Calculated properties

Task: estimate the DFT (PBE) result for ordered Ga0.75Al0.25Sb (P3m1, No. 156).
Answer: volume per atom 30.1 Å³/atom

Q: What does DFT (PBEsol) give for WMoS3O (Amm2)?
A: The volume per atom is 15.9 Å³/atom.

Task: estimate the DFT (PBE) result for F2N2ScTa (P-4m2, No. 115) (remark: without LO-TO splitting).
Answer: highest optical phonon frequency at Γ 607 cm-1

Q: What does r2SCAN+D3(BJ) give for trigonal Se (P3221, No. 154)?
A: The effective mass of electrons is 0.21 mₑ.

Q: What does r2SCAN+D3(BJ)-ATM give for GaGeO7ScSi (P1, No. 1) (biaxially strained by -3% in the (001) plane)?
A: The calculated energy band gap is 4.76 eV.

Q: What does DFT (r2SCAN) give for Hf2N4TiV (P4mm, No. 99) (-2.4% [100] uniaxial strain)?
A: The volume per atom is 10.4 Å³/atom.

Q: What does DFT (PBEsol) give for monteponite (CdO)?
A: The density of states N(E) averaged over approximately EF ± 0.2 eV is 0.238 states/eV per atom and the mean magnitude of the group velocity on the Fermi surface is 2.299 10⁵ m/s.

Q: What does DFT-LDA give for LaSiGeTaO8 (I-4m2)?
A: The volume per atom is 12.0 Å³/atom.

Task: estimate the DFT (PBEsol) result for Nb2Zr2CN (P4mm).
Answer: calculated energy band gap 0.00 eV

Q: What does DFT-LDA give for α-Ti (P63/mmc, No. 194)?
A: The volume per atom is 16.2 Å³/atom.
Experiment gives it a volume of 17.66 Å³/atom (diffraction).

Q: What does rev-vdW-DF2 give for AlB2N3 (Cmcm, No. 63)?
A: The cell parameter a is 2.677 Å, the cell length b is 14.38 Å, the cell parameter along the c axis is 6.529 Å, the ρ is 2.396 g/cc, the mean nearest-neighbour distance is 1.492 Å and the minimum first-shell coordination distance d_min of Al is 1.723 Å.

Q: What does PET-MAD-S 1.6 (machine-learned potential) give for Ga3AlP4 (P3m1)?
A: The E_f is -0.57 eV atom⁻¹.

Q: What does DFT (PBE) give for PbSb2Ti (R3m, No. 160)?
A: The E_f is 0.13 eV atom⁻¹.

Task: estimate the DFT (PBE) result for Bi2Na (Fd-3m, No. 227) (remark: doubtful).
Answer: density of states N(E) averaged over approximately EF ± 0.2 eV 0.642 states/eV per atom

Q: What does PET-OMat-S (machine-learned potential) give for Hf5CN4 (R-3m)?
A: The second-order elastic constant C44 is 168.9 GPa, the Hill-averaged Poisson ratio is 0.252, the aggregate compressional wave velocity VP is 5.756 km s⁻¹, the vt (polycrystal) is 3.313 km s⁻¹ and the Debye temperature from elastic constants is 480.4 K.

Task: estimate the DFT (r2SCAN) result for K2Ni3O4 (C2/c, No. 15).
Answer: largest atomic spin magnetic moment 1.600 Bohr magnetons